First-principles data

| compound | symmetry | system | expt. | theory | volume [Å³ per atom] |
|---|---|---|---|---|---|
| ZnSiAsSb | Cc | - | - | PET-MAD-S 1.6 (machine-learned potential) | 24.4 |
| ordered Pt₄Sn₀.₅Ge₀.₅ | No. 12 | - | - | r²SCAN | 17.0 |
| nickel orthosilicate spinel | - | +1.5% biaxial strain in the (111) plane | unstrained Ni2SiO4 (Fd-3m): volume = 9.30 Å³/atom (293 K, diffraction) | PET-OMat-S (machine-learned potential) | 9.7 |
| Ta-Pt compound TaPt₂ | No. 71 | at 12 GPa | TaPt2 (Cmcm) at ambient pressure: volume = 15.90 Å³/atom (diffraction) | r²SCAN | 15.2 |
| ordered Ga₀.₅Al₁.₅NAs | No. 35 | - | - | HSE | 15.8 |
| Ni-Au-Cu compound Ni₂AuCu | No. 123 | - | - | GGA-PBEsol | 12.3 |
| ordered Sc₀.₂₅Al₀.₇₅N | No. 38 | at 10 GPa | - | PET-MAD-S 1.6 (machine-learned potential) | 10.9 |
| ordered Sr₀.₅Ca₀.₅BiO₃ | No. 146 | - | - | rev-vdW-DF2 | 15.9 |